First-principles data

GW (G0W0@PBE) predicts that wurtzite AlSb (P6_3mc) has a calculated band gap of 1.65 eV. As measured, AlSb (F-43m) has a band gap of 1.62 eV (300 K).

PBEsol predicts that HfSi3C4 (P3m1) (at 10 GPa) has a calculated band gap of 0.89 eV.

r²SCAN predicts that CoTe2 (cobalt telluride) (P6_3/mmc) has a calculated band gap of 0.00 eV. In the lab, CoTe2 (Pnnm) shows a band gap of 0 eV (a metal, no gap).

r²SCAN predicts that Cr2PCl (P-4m2) has a calculated band gap of 0.33 eV.

PBEsol gives WS3 (tungsten sulfide) (Imma) a calculated band gap of 0.00 eV.

r²SCAN predicts that CoAl7 intermetallic (Pmmm) (+1% biaxial strain in the (001) plane) has a calculated band gap of 0.00 eV.

HSE06 gives InAl3N4 (indium aluminum nitride) (P3m1) (on the lattice of InGa3N4) a calculated band gap of 2.37 eV.

r²SCAN gives KBiHf2O6 (potassium bismuth hafnium oxide) (Amm2) (at 10 GPa) a calculated band gap of 4.22 eV.